compound; symmetry; functional; B_0 [GPa]; measured
Heusler Cu2MnIn; -; r2SCAN; 111; -
CuMgF4; C2/m, No. 12; r²SCAN+U; 105; -
TiGe3O8; Cmmm, No. 65; r2SCAN; 247; -
CuMgPt2O6; Cmmm, No. 65; r²SCAN+U; 204; -
KNaNb2Se4; P-3m1; r²SCAN+rVV10; 69; -
CaPb3TeS3; Pm-3m, No. 221; r2SCAN; 52; -
Ca2HgSb2; Cmc21, No. 36; r²SCAN+rVV10; 41; -
TiGa3; Pm-3m, No. 221; r2SCAN; 105; -
Na5LiB6O12; C2, No. 5; r2SCAN; 54; -
Mg2Zr3N5; I4/mmm, No. 139; r²SCAN+rVV10; 228; -
CaB6; Pm-3m, No. 221; r2SCAN; 155; bulk modulus 170 GPa (powder, synchrotron XRD in a diamond anvil cell at room temperature)
orthorhombic PdSe2; -; r2SCAN; 34; -
PdBr2; Pnnm, No. 58; r2SCAN; 12; -
LuTh2Si6C2N9; P4bm; r2SCAN; 146; -
TiNb4O5; P4/mmm, No. 123; r2SCAN; 253; -
CdZn2TeIBr3; Imm2, No. 44; r2SCAN; 12; -